Calculated properties

1. AgCuZnGeTe₄ (I4̄): r2SCAN+rVV10 atomic volume 28.4 Å³ per atom
2. Li3SbO4 (P2/c): r2SCAN+rVV10 atomic volume 9.3 Å³ per atom [measured: volume 9.49 Å³/atom (293 K, diffraction)]
3. NbRh₇ (Fm3̄m): r2SCAN meta-GGA atomic volume 14.1 Å³ per atom
4. Zn₂GeSiP₄ (I4̄): r2SCAN+rVV10 atomic volume 19.2 Å³ per atom
5. Cu₂ZnGeTe₂S₂ (C2): HSE06 hybrid DFT atomic volume 22.8 Å³ per atom
6. Cd₂ZnSe₃ (Imm2): r2SCAN+rVV10 atomic volume 26.2 Å³ per atom
7. Ga₂GeSe (I4̄2d): HSE06 hybrid DFT atomic volume 24.0 Å³ per atom
8. Sm₃Co₂Ge₄ (C2/m): r2SCAN meta-GGA atomic volume 19.7 Å³ per atom
9. CaWO₄ (I4₁/a): r2SCAN meta-GGA atomic volume 13.0 Å³ per atom [measured: volume 13.03 Å³/atom (diffraction)]
10. BaSn₃ (P6₃/mmc): r2SCAN meta-GGA atomic volume 32.3 Å³ per atom [measured: volume 30.93 Å³/atom (120 K, diffraction)]
11. Ba₈Gd₄Cu₁₂O₂₇ (C2/m): r2SCAN+U atomic volume 13.9 Å³ per atom
12. K₄OsO₅ (C2): r2SCAN meta-GGA atomic volume 18.2 Å³ per atom